TaTlF6 in R-3 by DD-PBE0 -> calculated smallest direct gap 9.055 eV
ZnV2Zr3 in P4/mmm by BEEF-vdW (remark: not the ground state; doubtful) -> calculated bandgap energy 0.00 eV
CuAlW2O8 in C2/c by r2SCAN -> formation energy -2.28 eV/atom
CsPbSb in P3m1 by HSE06 -> lattice parameter a 4.666 angstrom, lattice parameter c 6.917 angstrom, crystal density 5.881 g/cm^3, mean nearest-neighbour distance 3.265 angstrom, average distance from Pb to its 3 nearest neighbors 3.025 angstrom
Sc4BiSb3 in Cmmm by PBEsol (remark: without LO-TO splitting) -> ω_max(Γ) 239 cm-1
SnGeSSe in R3m by r2SCAN -> volume 24.6 Å³ per atom
Sn2Ru2Ba in I4/mmm by r2SCAN (remark: without LO-TO splitting) -> ω_max(Γ) 238 cm-1
SnMo2N in R3m by OFR2 -> formation energy -0.08 eV/atom
Mg2Ba2Te3Se in Pm by SevenNet-l3i5 (machine-learned potential) -> volume 33.0 Å³ per atom
Hf2HgZnLa2As6 in Pm by HSE03 -> mean density of states in a window of roughly ±0.4 eV centred on EF 0.108 states/eV per atom
RbCdIrBr4Cl2 in C2, +3.6% biaxial strain in the (100) plane, other dimensions held by optB88-vdW -> calculated smallest direct gap 1.754 eV
OsSi4As4 in P1 by r2SCAN -> lowest Γ-point phonon frequency excluding acoustic modes (imaginary reported as negative) 142.6 cm-1, orientationally averaged electronic relative permittivity εr,∞ 14.27, zero-frequency electronic refractive index (directional average) 3.777
MAX-phase Ti2CGe by r2SCAN -> mean density of states in a window of roughly ±0.2 eV centred on EF 0.386 states/eV per atom
W2Ru3Ir3 in P-6m2 by PET-OMat-S (machine-learned potential) -> compression modulus 313 GPa
Ag3AuSe2 in R32 by LDA (remark: doubtful: it includes the strain energy of another functional's geometry) -> formation energy 0.09 eV/atom; vs lab value: Ag3AuSe2 (I4132): formation enthalpy = -77 kJ/mol (at 298 K, by galvanic cell measurements)
1T-MnO2 in P-3m1 by PBEsol+DMFT -> calculated bandgap energy 1.94 eV; vs lab value: MnO2 (β, P42/mnm): band gap = 0.26 eV
Ba2OsBiO6 in R-3, -1.5% uniaxial strain along [1-100] by SOGGA (remark: not the ground state; doubtful: the cells may differ in a second way, such as a distortion that only some of them made, so their differences needn't come from the stated change) -> volume 15.1 Å³ per atom
SnHgCdGeAs4 in I-4 by MS1 -> formation energy -0.04 eV/atom
AgF3 in P6322, on the lattice of CuF3 by MACE-MPA-0 (machine-learned potential) -> lowest Γ-point phonon frequency excluding acoustic modes (imaginary reported as negative) 110.4 cm-1
TlSbF4 in C2, -2% biaxial strain in the (001) plane by HISS -> calculated bandgap energy 5.87 eV
InAl4NAs4 in Imm2 by PBEsol (remark: doubtful: the gap is so narrow that the bands may be inverted) -> CBM effective mass 0.08 m0
C5H3ClN2O2 in P1, P = 2 GPa by rVV10 -> volume 10.2 Å³ per atom; vs lab value: C5H3ClN2O2 (P1) at ambient pressure: volume = 11.50 Å³/atom (100 K, diffraction)
In3ZnRh4V4 in I4mm by r2SCAN (remark: doubtful) -> mean density of states in a window of roughly ±0.4 eV centred on EF 0.724 states/eV per atom
Ti2GeN in R-3m by rVV10 -> formation energy -1.10 eV/atom
Ni5Sn in Cmmm by r2SCAN -> formation energy -0.04 eV/atom
TaSrO3 in Imma by GAM -> volume 13.5 Å³ per atom
InGa2BAs4 in R3m, -2.4% biaxial strain in the (0001) plane by r2SCAN -> lowest Γ-point phonon frequency excluding acoustic modes (imaginary reported as negative) 41.31 cm-1
Li2RbCsTe2 in P4mm by r2SCAN -> formation energy -1.26 eV/atom
Mg2GeO4 in Imma, uniaxial strain ε = +1% along [001] by HSE06 -> calculated bandgap energy 4.95 eV; vs lab value: Mg2GeO4 (spinel, Fd-3m): optical gap = 5.1 eV (film, spectroscopic ellipsometry)
SnZnMn in P4/nmm by HISS (remark: not the ground state) -> lowest Γ-point phonon frequency excluding acoustic modes (imaginary reported as negative) 67.04 cm-1
Cd4MgSe2Te3 in R3m by PBEsol -> volume 31.5 Å³ per atom
Sc3InN4 in I4/mmm, at 6 GPa by r2SCAN -> volumetric change -2.737 %